DFT results

Stillinger-Weber (force field) run on CdS (P63mc), at 3 GPa finished: average volume per atom = 23.7 Å³ per atom [observed: CdS (F-43m) at ambient pressure: volume = 24.81 Å³/atom (diffraction)]